First-principles data

ZnSiN$_{2}$ (P-6m2) by LDA => formation energy 0.05 eV per atom
Sb2SC (P63/mmc) by MACE-MPA-0 (machine-learned potential) => lowest optical phonon at the zone centre (negative if imaginary) -165.8 cm⁻¹
InGa2Sb3 (P3m1) by r²SCAN => formation energy -0.20 eV per atom
Li3N (P6/mmm) by HSE06@PBE => calculated band gap 2.08 eV; vs lab value: band gap = 2.2 eV (300 K)
HfZrSiGe (Pmm2), on the lattice of HfTiSiGe by PBE => density of states within about 0.2 eV of the Fermi level 0.389 states/eV per atom
ordered Hg$_{0.5}$Cd$_{0.5}$Te (R-3m) by PBEsol => density of states within about 0.2 eV of the Fermi level 0.536 states/eV per atom, mean Fermi velocity 6.580 10⁵ m/s
Cd3STe2 (I-4m2), +1% biaxial strain in the (100) plane by r²SCAN => calculated band gap 0.91 eV
Mn$_{2}$RuCo (Pmmm) by r²SCAN => density of states within about 0.2 eV of the Fermi level 0.948 states/eV per atom, mean Fermi velocity 3.277 10⁵ m/s, spin polarisation near the Fermi level 36.23 %, largest spin moment on one atom 2.865 μB
Mg$_{2}$BiNbN$_{4}$ (I-4m2) by PET-OMat-S (machine-learned potential) => lowest optical phonon at the zone centre (negative if imaginary) -254.3 cm⁻¹
W2MoS6 (P3m1), +3% biaxial strain in the (0001) plane, other dimensions held by PET-MAD-S 1.6+D3(BJ) (machine-learned potential) => energy relative to the unstrained cell 31.09 meV/atom, mean in-plane stress, positive in tension 8.740 GPa
Ag$_{5}$CdPb$_{2}$ (Pmm2) by PET-OMAD-S (machine-learned potential) => lowest optical phonon at the zone centre (negative if imaginary) 36.30 cm⁻¹
CdSnO$_{3}$ (R32) by PET-MAD-S 1.6+D3(BJ) (machine-learned potential) => volume 12.8 Å³ per atom
Ba2HfZrO6 (P4/mmm) by AM05 => bulk modulus 159 GPa
Ca$_{3}$HfCAs$_{2}$ (P-6m2) by PBEsol (remark: doubtful) => density of states within about 0.2 eV of the Fermi level 0.344 states/eV per atom
TiBiAl2O6 (P4/mmm) by LDA => density 6.968 g/cm³, mean distance to the nearest neighbour 1.954 Å, lattice constant a 3.652 Å, lattice constant c 7.268 Å, mean distance from the Ti site to its 12 nearest neighbours 2.530 Å
Hg$_{3}$Sb$_{2}$P$_{4}$ (P-43m) by rVV10 (remark: doubtful) => density of states within about 0.2 eV of the Fermi level 0.148 states/eV per atom
GaAlN2 (Pmn21) by PBE => lattice constant a 3.172 Å, lattice constant b 5.495 Å, lattice constant c 5.137 Å, density 4.625 g/cm³, mean distance to the nearest neighbour 1.916 Å, shortest distance from Ga to another atom 1.955 Å
ordered Sn$_{0.25}$Si$_{0.25}$Ge$_{0.5}$ (Cm) by PBEsol => volume 24.7 Å³ per atom
fcc Ag by PBE (remark: doubtful) => mean distance to the nearest neighbour 2.933 Å
AuAgZn$_{2}$ (Fm-3m) by PBE => volume 16.1 Å³ per atom; vs lab value: volume = 15.60 Å³/atom (diffraction)
Zr$_{2}$GeSiO$_{8}$ (P3), +0.75% uniaxial strain along [11-20] by CHGNet 0.3.0+D3(BJ) (machine-learned potential) => volume 24.2 Å³ per atom
Nb3AsP2 (Fdd2) by PBEsol => calculated band gap 0.00 eV
WMo3STe7 (Pm) by rev-vdW-DF2 => calculated band gap 0.00 eV
CdI$_{2}$, nanosheet by LDA => ionization energy 6.35 eV